Within DFT (r2SCAN), BaNa2NCl in P4/mmm is found to have an energy of formation of -0.87 eV per atom.
LiBr in P63/mmc (-1% biaxial strain in the (10-10) plane) was studied in GW (G0W0 from PBE), where its calculated smallest direct gap equals 7.050 eV. In experiments on unstrained LiBr (NaCl structure, Fm-3m), the band gap is 7.6 eV.
G-phase Al16Ni7Ti6 was studied in DFT (PBE), where its largest spin moment on one atom equals 0.000 μB.
GeSi3 in P3m1 was studied in hybrid DFT (HSE06), where its calculated smallest direct gap equals 1.395 eV.
GeBiSbTe4 in R-3m (at 2 GPa) was studied in rVV10, where its volume equals 31.7 Å³ per atom.
Within DFT (PBE), Au7Ta in Im-3m is found to have an energy of formation of 0.22 eV per atom.
Within PET-OMat-S (machine-learned potential), Sc3B5N8 in C2 is found to have a shear modulus (Hill average) of 55.66 GPa, a Young's modulus (Hill average) of 143.0 GPa, a Poisson's ratio (Hill average) of 0.284, a longitudinal speed of sound in a polycrystal of 7.781 km/s, a transverse speed of sound in a polycrystal of 4.270 km/s and an elastic Debye temperature of 652.8 K.
Within DFT (PBE), ZnSiN2 (zinc silicon nitride) in P-6m2 (remark: doubtful) is found to have a density of states within about 0.2 eV of the Fermi level of 0.105 states/eV per atom.
Within DFT (PBEsol), Ti2MoPtSi4 in Pm (+2% biaxial strain in the (001) plane) is found to have a volume of 14.5 Å³ per atom.
ZnO in F-43m (-1.5% uniaxial strain along [111]) was studied in RPBE, where its calculated smallest direct gap equals 0.925 eV. As measured, unstrained ZnO (zinc blende, F-43m) has a band gap of 3.27 eV.
Within DFT-LDA, Zr2Hf2C3N in R-3m is found to have a density of states within about 0.2 eV of the Fermi level of 0.170 states/eV per atom.
Within DFT (PBEsol), Ni5Pd4Fe2Mn in Pmm2 (+1% biaxial strain in the (001) plane) is found to have a lattice constant a of 3.670 Å, a lattice constant b of 3.708 Å, a lattice constant c of 10.93 Å, a density of 9.895 g/cm³, a mean distance to the nearest neighbour of 2.558 Å and a shortest distance from Ni to its first shell of neighbours of 2.521 Å.
PbIn3Ag3Sb in Pm was studied in PET-MAD-S 1.6 (machine-learned potential), where its shear modulus (Hill average) equals 12.73 GPa, its Young's modulus (Hill average) equals 35.45 GPa, its Poisson's ratio (Hill average) equals 0.392, its longitudinal speed of sound in a polycrystal equals 2.910 km/s, its transverse speed of sound in a polycrystal equals 1.225 km/s and its elastic Debye temperature equals 142.2 K.
B3 magnesium telluride was studied in DFT (r2SCAN), where its volume equals 33.8 Å³ per atom. When MgTe (P63mc) is measured, the volume is 32.42 Å³/atom (diffraction).
Pt2Ir2GeSi in P3m1 was studied in PET-OMat-S (machine-learned potential), where its shear modulus (Hill average) equals 59.69 GPa, its Young's modulus (Hill average) equals 161.8 GPa, its elastic constant C11 equals 305.6 GPa, its elastic constant C12 equals 179.5 GPa, its elastic constant C13 equals 161.4 GPa and its elastic constant C33 equals 176.8 GPa.
A sheet of In2SeS (+1.2% biaxial strain in its plane) was studied in DFT (PBEsol), where its calculated band gap equals 1.54 eV.
Within revPBE, Pb6S5Se in Amm2 (at 1 GPa) is found to have a calculated smallest direct gap of 0.954 eV.
pyrite-type platinum diphosphide was studied in DFT (r2SCAN), where its hole mass (harmonic mean over directions) equals 0.224 m_e.
Within DFT (PBE), BiTlCs2Br6 in Fm-3m (-2.4% biaxial strain in the (001) plane, other dimensions held) is found to have a mean electron mass of 0.24 electron masses.
Within PBEsol+U, titania (anatase) (at 12 GPa) is found to have a volume of 10.8 Å³ per atom. Measurements on TiO2 (I41/amd) at ambient pressure find a volume of 11.36 Å³/atom (diffraction).
Sn4Se3Te in P4mm was studied in rev-vdW-DF2, where its energy of formation equals -0.41 eV per atom.
Within DFT (r2SCAN), NiNaSbO4 in Imma is found to have a net moment of 0.00 μB per atom.
RuCo5 in C2/m (-1% biaxial strain in the (100) plane) was studied in PET-OMat-S (machine-learned potential), where its energy relative to the unstrained cell equals 2.904 meV/atom and its mean in-plane stress, positive in tension equals -4.150 GPa.
Within DFT (PBE), Si2CGe in R3m (-0.8% biaxial strain in the (0001) plane) is found to have a lattice constant a of 3.420 Å, a lattice constant c of 18.02 Å, a density of 3.841 g/cm³, a mean distance to the nearest neighbour of 2.041 Å, a shortest distance from Si to its first shell of neighbours of 1.913 Å and a longest distance from Si to its first shell of neighbours of 2.046 Å.
Within rigid-ion Morse (force field), Sr4Ti3O10 in I4/mmm (-0.8% uniaxial strain along [100]) is found to have an energy relative to the unstrained cell of 0.410 meV/atom and a uniaxial stress, positive in tension of -1.288 GPa.
YLuO3 in P-3m1 was studied in DFT (r2SCAN), where its hole mass (harmonic mean over directions) equals 0.962 m_e.
Within PBE+D3(BJ), HfZrS3Se in P3m1 is found to have a lattice constant a of 3.643 Å, a lattice constant c of 11.65 Å, a density of 5.518 g/cm³, a mean distance to the nearest neighbour of 2.567 Å, a shortest distance from Se to its first shell of neighbours of 2.683 Å and a longest distance from Se to its first shell of neighbours of 2.683 Å.
Within PET-MAD-S 1.6+D3(BJ) (machine-learned potential), MoHfO5 in Pm (-4.5% uniaxial strain along [100]) is found to have an energy relative to the unstrained cell of 11.93 meV/atom and a uniaxial stress, positive in tension of -6.342 GPa.
Within DFT (PBEsol), Al4IrPt3 in R3 is found to have an energy of formation of -0.96 eV per atom.
Zn3MgO4 in Pmm2 (+1.6% uniaxial strain along [100], other dimensions held) was studied in DFT (PBE), where its mean electron mass equals 0.20 electron masses.
Within DFT (PBEsol), tetragonal CsO2 in I4/mmm (-3.6% biaxial strain in the (001) plane, other dimensions held) is found to have a density of states within about 0.2 eV of the Fermi level of 2.068 states/eV per atom, a mean Fermi velocity of 1.049 10⁵ m/s, an energy relative to the unstrained cell of 13.83 meV/atom and a mean in-plane stress, positive in tension of -2.751 GPa.
ZnK3Cl5 in I4/mcm was studied in DFT (PBEsol), where its hole mass (harmonic mean over directions) equals 2.598 m_e.